Computed values

We ran DFT-PBEsol on Mo3NiB3 (Cmcm, #63) and found that its cell volume per atom is 10.1 Å³/atom.

In experiments on TiCo2Sn (Fm-3m), the volume is 14.02 Å³/atom (diffraction). We ran DFT-PBEsol on Heusler TiCo2Sn and found that its cell volume per atom is 13.5 Å³/atom.

Measurements on BaTiO3 (Amm2) find a volume of 12.87 Å³/atom (diffraction). When orthorhombic BaTiO3 is calculated with rigid-ion Morse (force field) (remark: doubtful), the cell volume per atom is 12.8 Å³/atom.

When Al4Sb3As (P-43m) is calculated with r2SCAN+D3(BJ), the cell volume per atom is 27.4 Å³/atom.

We ran MACE-MPA-0+D3(BJ) (machine-learned potential) on AlGaP2 (P-4m2, #115) and found that its cell volume per atom is 20.2 Å³/atom.

We ran PET-MAD-S 1.6+D3(BJ) (machine-learned potential) on ICl3F12 (Cm, #8) and found that its cell volume per atom is 15.2 Å³/atom.

When ZrO2 (Pca21) is measured, the volume is 11.28 Å³/atom (diffraction). We ran DFT-r2SCAN on ZrO2 (Pca21, #29) and found that its cell volume per atom is 11.4 Å³/atom.

We ran DFT-PBEsol on ScInN2 (C2/m, #12) and found that its cell volume per atom is 11.8 Å³/atom.

Experiment gives BaAgAs (P63/mmc) a volume of 27.32 Å³/atom (diffraction). When BaAgAs (P63/mmc, #194) is calculated with DFT-PBEsol, the cell volume per atom is 26.9 Å³/atom.

We ran MACE-MPA-0 (machine-learned potential) on Ti2CN (R-3m, #166) and found that its cell volume per atom is 9.8 Å³/atom.

When AlGa2N3 (Imm2, #44) is calculated with SevenNet-l3i5 (machine-learned potential), the cell volume per atom is 11.4 Å³/atom.

When GaAlS3 (R3c, #161) is calculated with DFT-PBE, the cell volume per atom is 18.2 Å³/atom.